First-principles data

At the DFT-r2SCAN level, tetragonal W2IrRh (space group No. 123) shows a resistivity ρ at 300 K of 8.1 μΩ cm.

At the B1WC level, tetragonal magnesium boron nitride (space group No. 123) (at 10 GPa) shows a calculated E_gap of 1.24 eV.

At the r2SCANh level, monoclinic Cu2GaBTe2Se2 (space group No. 5) (remark: doubtful: it includes the strain energy of another functional's geometry) shows an excess enthalpy over a mechanical mixture of I-4 Cu2GaBSe4 and I-4 Cu2GaBTe4 of 26.06 meV atom⁻¹.

At the DFT-PBEsol level, tetragonal Ta4Nb3V (space group No. 123) shows a bulk elastic modulus of 197 GPa.

At the BEEF-vdW level, cubic LiTiPdAl (space group No. 216) shows a lowest zone-centre optic mode frequency (negative when imaginary) of 205.1 cm^-1.

At the DFT-r2SCAN level, tetragonal Ga3PSb2 (space group No. 119) (at 0.5 GPa) shows an a-axis length of 4.168 angstrom, a c lattice constant of 17.66 angstrom, a volumetric mass density of 5.236 g/cm³, an average nearest-neighbor distance of 2.525 angstrom, a shortest bond length from P to its first coordination sphere of 2.442 angstrom and a longest P–X distance (X = first-shell neighbor) of 2.442 angstrom.

According to mBEEF, Be2MgCdSe4 (space group I-4) has an average volume per atom of 21.7 Å3/atom.

At the DFT-PBEsol level, trigonal Ga2NAs (space group No. 156) (+1% (0001) biaxial strain) shows a resistivity ρ at 300 K of 45.8 μΩ cm.

According to DD-RSH-CAM, tetragonal K2CdSiSe4 (space group No. 82) has a calculated direct band gap of 3.705 eV.

At the LC-ωPBE level, tetragonal Y2GeMoO8 (space group No. 82) shows an average volume per atom of 11.8 Å3/atom.

At the BEEF-vdW level, Ru2Al2Ge (space group P-3m1) shows an electronic density of states near the Fermi level (within about 0.2 eV) of 0.530 states/eV per atom.

At the r2SCAN+D3(BJ)-ATM level, BaBeGeO4 (space group Cm) (remark: doubtful) shows a reciprocal of the direction-averaged inverse hole effective mass of 2.156 m_e.

As measured, unstrained In2S3 (I41/amd) has a band gap of 2.12 eV (powder, optical characterisation). According to DFT-r2SCAN, monoclinic indium sulfide (space group No. 12) (ε_biax = +3% in the (001) plane, all other strains zero) has a calculated E_gap of 1.36 eV.

According to DFT-r2SCAN, tetragonal Nb2Co2GaSb (space group No. 122) (remark: doubtful) has a conduction-band effective mass of 0.30 m_e.

According to r2SCAN+rVV10, trigonal GeZr2S3Se3 (space group No. 156) (-0.75% (10-10) biaxial strain) has a c lattice constant of 17.84 angstrom, a volumetric mass density of 4.747 g/cm³, an average nearest-neighbor distance of 2.562 angstrom, a shortest bond length from Se to its first coordination sphere of 2.561 angstrom, a longest Se–X distance (X = first-shell neighbor) of 2.682 angstrom and a strain perpendicular to the (10-10) plane of 0.269 %.

According to HISS, BaBO3 (space group P1) has an average volume per atom of 15.7 Å3/atom.

At the DFT-HSE06 level, cubic RuPdGa2 (space group No. 225) shows a lowest zone-centre optic mode frequency (negative when imaginary) of 164.7 cm^-1.

According to DFT (LDA), trigonal NbWS3Te (space group No. 156) has a formation energy of -0.88 eV per atom.

According to HSE06+D3(BJ), monoclinic Hf2GeS4Se2 (space group No. 8) has an average volume per atom of 22.0 Å3/atom.

At the DFT-r2SCAN level, hexagonal V2NAs (space group No. 194) shows a basal-plane ρ_e-ph at room temperature of 65.61 μΩ cm, a phonon-limited resistivity along the c axis at room temperature of 55.04 μΩ cm, a λ of 1.096 and a conduction-electron mean free path at room temperature of 1.579 nm.

According to vdW-DF, tetragonal LaAuO (space group No. 129) has an elastic tensor component C33 of 89.66 GPa, an elastic tensor component C44 of 10.31 GPa, a polycrystalline Poisson's ratio ν (Hill average) of 0.350, a longitudinal wave velocity of the polycrystalline aggregate of 3.172 km/s, a shear sound speed (polycrystalline) of 1.525 km/s and a Debye characteristic temperature from elastic data of 182.2 K.

At the GFN1-xTB (tight binding) level, anatase titanium dioxide (space group No. 141) (under uniaxial strain of +1.5% in the [100] direction, other dimensions fixed) shows a strain energy of 1.395 meV atom⁻¹ and a σ (uniaxial, tension positive) of 2.821 GPa.

At the PET-OMAD-S (machine-learned potential) level, AuCNS (space group R3m) (remark: without LO-TO splitting) shows a highest optical phonon frequency at Γ of 2165 cm^-1.

At the DD-RSH-CAM level, tetragonal K2ScH5 (space group No. 123) (in the K2AlH5 lattice) shows a calculated E_gap of 5.17 eV.